FeOF (Pmn21) by r2SCAN+U+rVV10 => average volume per atom 10.9 Å3/atom
Cs2KCd3P3 (P-62m) by r2SCANh => average volume per atom 31.4 Å3/atom
MnNi6In (P-6m2) by r2SCAN meta-GGA => average volume per atom 12.0 Å3/atom
TiNiPd2 (P4/mmm) by r2SCAN meta-GGA => modulus of rigidity (G) 96 GPa, Young's modulus 250 GPa
rock-salt YBi by DFT (PBE) => D_calc 7.79 g/cm^3, energy relative to competing phases -229 meV/atom, cohesion energy 4.28 eV per atom, total DOS at the Fermi energy 0.15 per eV per atom
Cr2VO7 (P63) by r2SCAN+U (remark: the magnetic order is undecided) => largest local moment 2.28 μB, μ0M 0.00 T, E(lowest non-FM order) − E(FM) -2 meV per magnetic atom
U3Si (Cmcm) by DFT (PBE) => average volume per atom 19.6 Å3/atom; vs observed: U3Si (Pm-3m): volume 20.52 Å³/atom (diffraction)
NbNiGa (F-43m) by r2SCAN meta-GGA => net magnetic moment μ 0.00 Bohr magnetons per atom
γ-CsPbCl3 by r2SCAN meta-GGA => formation enthalpy -1.78 eV per atom
La2CeO5 (R-3m) by HSE06 hybrid DFT => computed smallest direct gap 3.62 eV
NiZnGe (Pnma) by r2SCAN meta-GGA => net magnetic moment μ 0.00 Bohr magnetons per atom
CsCu2F7 (Cmmm) by r2SCAN meta-GGA => computed bandgap energy 1.51 eV